DFT results

With r2SCAN, we obtain for HgCdBe₂Te₄ (I4̄, no. 82) a formation energy of -0.40 eV/atom.

With PBEsol, we obtain for pyrochlore Lu2V2O7 (Fd-3m) (+1.2% uniaxial strain along [110]) a lowest optical phonon at the zone centre (negative if imaginary) of -317.7 cm⁻¹.

Calculations on NiMn₂Ge (P4/mmm, no. 123) with LDA (VWN) yield a net magnetic moment of 1.42 μB/atom.

Calculations on AlCu₃S₄ (I4̄2m, no. 121) ([001] axis strained by +2.25%, remaining dimensions unchanged) with LDA yield a density of states within about 0.2 eV of the Fermi level of 0.696 states/eV per atom.

With PBEsol+SOC, we obtain for Al₂ZnMo (I4/mmm, no. 139) a density of states within about 0.2 eV of the Fermi level of 0.096 states/eV per atom.

With r2SCAN, we obtain for CuSiPS (R3m, no. 160) a mean electron effective mass of 0.33 m_e.

With LDA, we obtain for AlGa₅N₂As₄ (P3m1, no. 156) (remark: doubtful: it includes the strain energy of another functional's geometry) a formation energy of -0.18 eV/atom.

Calculations on PbSrS₂ (R3̄m, no. 166) with HSE06 yield a calculated smallest direct gap of 2.477 eV.

With PBEsol, we obtain for AlRu₇ (Fm3̄m, no. 225) (remark: without LO-TO splitting) a highest zone-center phonon frequency of 320 cm-1.

Calculations on FeRh2In (P4/mmm) (-4.5% uniaxial strain along [100], other dimensions held) with PBEsol yield a net magnetic moment of 1.05 μB/atom.

With r2SCAN, we obtain for Bi₂CoO₆ (P3̄1m, no. 162) (+0.8% strain applied along the [0001] axis) (remark: doubtful: two programs disagree under PBEsol) a lattice constant c of 4.422 Å, a mean distance to the nearest neighbour of 2.122 Å, a shortest distance from O to its first shell of neighbours of 2.120 Å, a longest distance from O to its first shell of neighbours of 2.131 Å and a mean transverse strain of -0.179 %.

With MACE-MPA-0 (machine-learned potential), we obtain for AgScSSe (Cm, no. 8) ((010)-plane biaxial strain: -2%) (remark: without LO-TO splitting) a highest zone-center phonon frequency of 278 cm-1.

Calculations on Sn₆SiO₈ (F4̄3m, no. 216) (applied [110]–[001] shear of +1.12%) with PBEsol yield a calculated band gap of 1.28 eV.

Calculations on Sn₃Co₂Mn (Cmmm, no. 65) ((100)-plane biaxial strain: -1%) with r2SCAN yield a lowest optical phonon at the zone centre (negative if imaginary) of 91.96 cm⁻¹.

With PBEsol, we obtain for Mo₂HgMgN₄ (P3̄m1, no. 164) a density of states within about 0.2 eV of the Fermi level of 0.363 states/eV per atom.

With r2SCAN, we obtain for Zn₂AgV (P4/mmm, no. 123) a density of states within about 0.2 eV of the Fermi level of 0.516 states/eV per atom, a mean Fermi velocity of 4.448 10⁵ m/s, a Drude plasma energy (mean over directions) of 4.714 eV, a Drude plasma energy (in the basal plane) of 4.982 eV, a Drude plasma energy (along c) of 4.126 eV and a resistivity times mean free path, ρλ (mean over directions) of 12.41 10⁻¹⁶ Ω m².

Calculations on Ga₃InTe₁₀ (Cm, no. 8) with r²SCAN+D3(BJ) yield a highest zone-centre vibration of the computed cell of 249.0 cm⁻¹ and an energy of mixing from In2Te5 and Ga2Te5 in the Cc structure of 5.385 meV/atom.

With PBEsol, we obtain for Ti₂BaSrN₄ (P4mm, no. 99) (remark: doubtful) a mean electron effective mass of 0.22 m_e.

With PBEsol, we obtain for Y₆TeS₁₂ (R3̄, no. 148) a formation energy of -1.65 eV/atom.

With r²SCAN+D3(BJ), we obtain for ZnAlCl4 (P-1) a mean electron effective mass of 0.73 m_e.

Calculations on SnCu₄Pd (F4̄3m, no. 216) with PET-OMAD-S (machine-learned potential) yield a shear modulus (Hill average) of 32.57 GPa, a Young's modulus (Hill average) of 90.22 GPa, an elastic constant C11 of 164.4 GPa, an elastic constant C12 of 113.7 GPa, an elastic constant C44 of 38.51 GPa and a Poisson's ratio (Hill average) of 0.385.

Calculations on ZrHfGe₂As₂ (P4mm, no. 99) with SevenNet-l3i5 (machine-learned potential) yield a lowest optical phonon at the zone centre (negative if imaginary) of 70.61 cm⁻¹.

Experimentally, NiAl (Pm-3m) has a volume of 11.96 Å³/atom (diffraction). Calculations on nickel monoaluminide (NiAl) (Pmmn, no. 59) with r²SCAN+SOC yield a volume of 12.2 Å³/atom.

With PBEsol, we obtain for Mo₃C₂ (R3̄c, no. 167) a density of states within about 0.2 eV of the Fermi level of 0.722 states/eV per atom.

With HISS, we obtain for VTaO5 (C2/c) a calculated band gap of 4.56 eV.

Calculations on Hg₃BeTe₄ (P3m1, no. 156) with r²SCAN+rVV10 (remark: doubtful: it includes the strain energy of another functional's geometry) yield a formation energy of -0.16 eV/atom.

As measured, PbSe (Fm-3m) has a volume of 28.67 Å³/atom (298 K, diffraction). Calculations on PbSe (F-43m) with N12-SX yield a volume of 40.2 Å³/atom.

Calculations on zinc-blende InP (F-43m) (+1.6% uniaxial strain along [110]) with r²SCAN+D3(BJ)-ATM yield an energy relative to the unstrained cell of 1.849 meV/atom and a uniaxial stress, positive in tension of 1.445 GPa.

Calculations on MnPt (Pm3̄m, no. 221) with r2SCAN (remark: not the ground state) yield a net magnetic moment of 2.30 μB/atom.

With HSE06, we obtain for Mo₄NbAl (P3̄m1, no. 164) a volume of 15.7 Å³/atom.

With r²SCAN+D3(BJ), we obtain for GaCaSr (P4/nmm, no. 129) a volume of 33.1 Å³/atom.

Calculations on ZrTi₄ (I4/m, no. 87) with PBEsol yield a formation energy of 0.07 eV/atom.